{"compound": "GeMn5Si2", "space_group": "Cmcm", "method": "r²SCAN", "formation energy [eV/atom]": -0.31}
{"compound": "Ge2NaO5Rb", "space_group": "P2_1/c", "method": "HSE06", "formation energy [eV/atom]": -1.80}
{"compound": "H3LiO4Si", "space_group": "Pc", "method": "r2SCAN+D4", "formation energy [eV/atom]": -1.92}
{"compound": "Cs8Cu3Li5Te8", "space_group": "Pm", "method": "HSE06+D3", "formation energy [eV/atom]": -1.02}
{"compound": "chalcopyrite AlGaP2", "method": "HSE06+D3", "formation energy [eV/atom]": -0.59}
{"compound": "ClGaH2O2", "space_group": "P2_1/c", "method": "r²SCAN", "formation energy [eV/atom]": -1.40}
{"compound": "GeN3Sc3", "space_group": "P4/mmm", "method": "r²SCAN", "formation energy [eV/atom]": -1.61}
{"compound": "Ti11Mo5N15", "space_group": "P3m1", "method": "r²SCAN", "formation energy [eV/atom]": -1.45}
{"compound": "N3NaTi2", "space_group": "Cmc2_1", "method": "r²SCAN", "formation energy [eV/atom]": -1.42}
{"compound": "Cu6IrO8", "space_group": "P2/m", "method": "r²SCAN", "formation energy [eV/atom]": -0.67}
{"compound": "Be2PoTe", "space_group": "P3m1", "method": "r2SCAN+rVV10", "formation energy [eV/atom]": -0.28}
{"compound": "Sn2Se3", "space_group": "R-3m", "method": "r2SCAN+rVV10", "formation energy [eV/atom]": -0.43}
{"compound": "O3Pb2", "space_group": "R-3", "experiment": "O3Pb2 (P21/c): formation enthalpy -491.7 kJ/mol (298 K)", "method": "r²SCAN", "formation energy [eV/atom]": -1.08}
{"compound": "Al5O6(AsO4)", "space_group": "P1", "method": "r²SCAN", "formation energy [eV/atom]": -2.85}
{"compound": "BiAlSn6O16", "space_group": "C2/m", "method": "r²SCAN", "formation energy [eV/atom]": -1.85}
{"compound": "AlIn7P8", "space_group": "F-43m", "method": "HSE06", "formation energy [eV/atom]": -0.38}
{"compound": "CoPd", "space_group": "R-3m", "method": "r²SCAN", "formation energy [eV/atom]": 0.06}
{"compound": "O8Sr3V2", "space_group": "R-3", "method": "r²SCAN", "formation energy [eV/atom]": -3.13}
{"compound": "Na4(BH4)3Br", "space_group": "I-42m", "method": "r2SCAN+rVV10", "formation energy [eV/atom]": -0.53}
{"compound": "Gd2NH", "space_group": "R-3m", "method": "r²SCAN", "formation energy [eV/atom]": -1.10}
{"compound": "NiO2", "space_group": "Fd-3m", "method": "r2SCAN+U", "formation energy [eV/atom]": -0.68}
{"compound": "Mg4Ni3Pt9", "space_group": "Pm-3m", "method": "BEEF-vdW", "formation energy [eV/atom]": -0.45}
{"compound": "Hg2O4S3", "space_group": "P2_1/m", "method": "r2SCAN+rVV10", "formation energy [eV/atom]": -0.86}
{"compound": "BaSe3Si", "space_group": "Pnma", "method": "r²SCAN", "formation energy [eV/atom]": -1.31}
{"compound": "CuNiPd4", "space_group": "P-3m1", "method": "r²SCAN", "formation energy [eV/atom]": -0.05}
{"compound": "Lu6O18PbY5", "space_group": "Pm", "method": "r²SCAN", "formation energy [eV/atom]": -3.55}
{"compound": "Sc5Si3", "space_group": "P63/mcm", "experiment": "formation enthalpy -719.1 kJ/mol (solute-solvent drop calorimetry at 1473 K)", "method": "r²SCAN", "formation energy [eV/atom]": -0.81}
{"compound": "Al17Ca46Sc3", "space_group": "P1", "method": "r²SCAN", "formation energy [eV/atom]": -0.14}
{"compound": "Ac2O3", "space_group": "P42/nmc", "method": "HSE06", "formation energy [eV/atom]": -3.38}
{"compound": "GaO8Ti3", "space_group": "P-1", "method": "r2SCAN+U", "formation energy [eV/atom]": -2.81}
{"compound": "Lu8YAl7O24", "space_group": "P-1", "system": "no spin", "method": "PBE0", "formation energy [eV/atom]": -3.42}
{"compound": "S24V13", "space_group": "C2/m", "method": "r²SCAN", "formation energy [eV/atom]": -1.08}